formula; symmetry; case; functional; remark; total magnetic moment per atom [μB per atom]; expt.
corundum V₂O₃; -; -; PBEsol; -; 0.43; -
SbFeO₃; P4mm, no. 99; -; PBE+rVV10L+U; not the ground state; 1.00; -
WMoCo₆; P6̄m2, no. 187; at 10 gigapascals; PBE; -; 0.22; -
Ba₂Co₂CrF₁₂; P1̄, no. 2; -; PBE+U; -; 0.23; -
FeNiB₂; Amm2, no. 38; ε_biax = +0.5% in the (001) plane; LDA; -; 0.26; -
SrRuO₃; Imma, no. 74; [010]–[100] shear strain: +3%; PBEsol; -; 0.36; unstrained SrRuO3 (orthorhombic): saturation moment per atom 0.28 μB (low temperature)
CsMoF₃; Pm3̄m, no. 221; with the lattice vectors of CsMnF₃; PBE; -; 0.00; -
VSe₂; P3̄m1, no. 164; -; r2SCAN+rVV10; -; 0.34; -
La₂Mn₂O₃Se₂; I4/mmm, no. 139; magnetic ordering: ferromagnetic; TPSS; -; 1.10; -
VNbO4; I-4m2; spins ferromagnetic; PBEsol; -; 0.30; -
Cd₂MnZnS₄; Cm, no. 8; -; r²SCAN; -; 0.62; -
RhCo₇; C2/m, no. 12; uniaxial [001] strain of +2%, laterally clamped; PBEsol; -; 1.55; -
PbVO₃; P4mm, no. 99; AFM stacking of FM (110) layers; HSE06; -; 0.00; -
TaFe₂; P6₃/mmc, no. 194; -; RPBE; -; 0.75; -
NiPO3; -; sheet; WC; not the ground state; 0.40; -
LiFeNbO₄; Imma, no. 74; magnetic ordering: ferromagnetic; LDA; -; 0.57; -
Sr₂EuCu₈Pb₃; Pnnm, no. 58; -; PBE+U; -; 0.51; -
beta-Co; -; -; LDA; -; 1.66; saturation moment per atom 1.7 μB (fcc, approximate value)
L12 Fe₃Ni; -; +1% axial strain in the [001] direction; PBEsol; -; 1.52; -
Ti₃InN₄; Pm3̄m, no. 221; with the lattice vectors of Zr₃InN₄; LDA; -; 0.00; -
FeNi₂; I4/mmm, no. 139; ε_biax = +0.8% in the (001) plane; PBEsol; -; 1.26; unstrained FeNi2 (alloy, Fm-3m): saturation moment per atom 1.444 μB (2 K, SQUID)
Ag2CoSnO4; C2/m; spins alternating (010) planes; PW91+U; -; 0.00; -
CoPtPdNi; Pm, no. 6; ε_biax = -0.5% in the (001) plane; PBE; -; 0.83; -
D019 Fe₃Sn; P6₃/mmc, no. 194; ε_biax = +1% in the (0001) plane; LDA; -; 1.66; Fe3Sn (P63/mmc): net moment 1.7 μB/atom (at 2 K, by SQUID magnetometry, on a single crystal)